crystal & space group & case & experiment & functional & remark & result \\
\hline
InAl2F9 & No. 123 & P = 6 GPa & - & mBJ & - & electron effective mass m* 0.78 m₀ \\
orthorhombic Mo2C & - & - & - & DFT (LDA) & - & frequency of the lowest Γ-point optical mode (negative values denote imaginary frequencies) 144.8 cm-1 \\
CdHgSe2 & No. 115 & - & - & Stillinger-Weber (force field) & - & volume per atom 27.9 Å³ per atom \\
TiTa & No. 65 & -1.2% uniaxial strain parallel to [100] & - & EAM (force field) & - & elastic strain energy 0.527 meV per atom; tension-positive uniaxial stress -0.778 GPa \\
Ti4Al2CN & No. 164 & ε_biax = +0.75% in the (0001) plane & - & SCAN & - & average DOS within approximately ±0.2 eV of the Fermi level 0.430 states/eV per atom \\
Sc2GaN3 & No. 164 & ε_biax = -2.25% in the (0001) plane & - & DFT-PBE & - & calculated VBM–CBM gap 0.74 eV \\
Cd2Zn4S3Te3 & No. 8 & - & - & MACE-MPA-0 (machine-learned potential) & - & frequency of the lowest Γ-point optical mode (negative values denote imaginary frequencies) 30.55 cm-1 \\
NiCu2Al & Cmmm & -1.5% biaxial strain in the (010) plane & - & DFT-PBE & - & a-axis lattice constant 5.008 Å; unit-cell edge length b 7.290 Å; unit cell dimension c 2.675 Å; calculated density 7.234 g cm⁻³; mean nearest-neighbour (NN) spacing 2.504 Å; d_min(Al–first shell) 2.504 Å \\
Al3P2As & No. 156 & - & - & DFT (r2SCAN) & - & elastic stiffness coefficient c13 42.52 GPa; elastic stiffness coefficient c33 171.1 GPa; elastic stiffness coefficient c44 43.53 GPa; Poisson's ratio νH in the Hill approximation 0.258; empirically estimated Vickers hardness 7.454 GPa; isotropic aggregate VP 7.308 km s⁻¹ \\
NbPBr & P-6m2 & - & - & vdW-DF-cx & - & frequency of the lowest Γ-point optical mode (negative values denote imaginary frequencies) 30.11 cm-1 \\
Zn2NCl & - & sheet & - & PBE0@PBE & - & calculated VBM–CBM gap 2.42 eV \\
Ag & Fm-3m & - & volume = 17.06 Å³/atom (diffraction) & GFN1-xTB (tight binding) & - & volume per atom 18.9 Å³ per atom \\
rock-salt SnSe & No. 225 & - & volume = 27.27 Å³/atom (diffraction) & r2SCAN+rVV10 & - & volume per atom 26.9 Å³ per atom \\
cubic SrZrO3 & - & - & SrZrO3 (Pnma): formation enthalpy = -1767.3 kJ/mol (298 K) & WC & doubtful: it includes the strain energy of another functional's geometry & formation energy -3.32 eV/atom \\
CaAgAs & No. 189 & ε_biax = +1.6% in the (0001) plane & - & PET-MAD-S 1.6 (machine-learned potential) & - & frequency of the lowest Γ-point optical mode (negative values denote imaginary frequencies) 66.43 cm-1 \\
CaLu2CrO6 & No. 148 & - & - & DFT-PBEsol & - & average DOS within approximately ±0.2 eV of the Fermi level 0.535 states/eV per atom; spin polarization around the Fermi energy 100 %; largest local magnetic moment (spin contribution) 1.882 Bohr magnetons \\
InGaAl2P4 & No. 115 & - & - & DFT-PBE & - & εs 11.9 \\
Na3BrI2 & No. 164 & ε_biax = +1% in the (0001) plane & - & PET-OMAD-S (machine-learned potential) & - & volume per atom 30.9 Å³ per atom \\
Ga4PAs2Sb & No. 8 & - & - & DFT (r2SCAN) & - & calculated Eg (direct) 0.380 eV \\
CoFe2CrO6 & No. 12 & - & - & PBE+U & - & formation energy -1.62 eV/atom \\
RhCo & No. 156 & - & - & DFT-PBEsol & - & net spin moment 0.85 μ_B/atom \\
Mn5AgF12 & No. 65 & - & - & PBE+U & - & volume per atom 14.0 Å³ per atom \\
cubic SrTiO3 & No. 221 & ε_biax = -1% in the (111) plane & unstrained SrTiO3 (cubic perovskite, Pm-3m): band gap = 3.2 eV & hybrid DFT (HSE06) & - & calculated VBM–CBM gap 3.19 eV \\
Cu4MgSi & No. 187 & P = 10 GPa & - & DFT-PBE & - & calculated VBM–CBM gap 0.00 eV \\